Simulation summary

| Formula | Symmetry | System | Theory | Remark | Result | measured |
|---|---|---|---|---|---|---|
| rhombohedral cesium beryllium arsenide Cs₄BeAs₂ | R3̄m | - | r2SCAN | without LO-TO splitting | ω_max(Γ) 778 cm-1 | - |
| tetragonal ScHfIr₂ intermetallic | P4/mmm | - | SevenNet-l3i5 (machine-learned potential) | - | bulk modulus B 170 GPa | - |
| tetragonal rhodium palladium zinc germanide RhPdZnGe | P4mm | - | r2SCAN | - | E_f -0.41 eV per atom | - |
| ScInAl2N4 | C2/m | at 2 GPa | PET-OMat-S (machine-learned potential) | - | mean atomic volume 10.2 A^3/atom | - |
| SnBiO2Br | I4mm | - | DD-r²SCANH | - | computed bandgap energy 2.57 eV | - |
| orthorhombic B₃AlP₃As | Amm2 | under 1.5 GPa | r2SCAN | - | mean atomic volume 14.2 A^3/atom | - |
| tetragonal Rh₆ZnAgGa₄ intermetallic | I4/mmm | - | r2SCAN | - | E_f -0.56 eV per atom | - |
| rhombohedral GaAl₂B₂As₅ | R3m | - | PBEsol | - | E_f -0.05 eV per atom | - |
| cubic Be₄Se₃O | P4̄3m | - | PBEsol | - | conduction-band effective mass 0.37 m_e | - |
| rhombohedral YAgSSe | R3̄m | - | HSE06 | - | conduction-band effective mass 0.32 m_e | - |
| trigonal Pt₂Fe₇ intermetallic | P3̄1m | - | r2SCAN | - | net magnetic moment μ 2.34 Bohr magnetons per atom | - |
| Ag2B2TeS2Se | C2 | - | r2SCAN | - | minimum optical phonon frequency ω_min at the Γ point (imaginary modes negative) 46.70 cm-1; one-third of the trace of the high-frequency dielectric tensor 8.641; mean long-wavelength refractive index 2.940 | - |
| V | Im-3m | - | HSE12s+SOC | - | computed bandgap energy 0.00 eV | band gap 0 eV (a metal, no gap) |
| Cs3AuC4N4 | R3c | - | HSE06 | - | bulk modulus B 11 GPa | - |
| Cd3STe2 | Imm2 | -1% biaxial strain in the (001) plane | r2SCAN | - | computed lowest direct bandgap 0.966 eV | - |
| monoclinic Cs₂SrZn₂Se₂S₂ | C2/m | - | r2SCAN | - | conduction-band effective mass 0.27 m_e | - |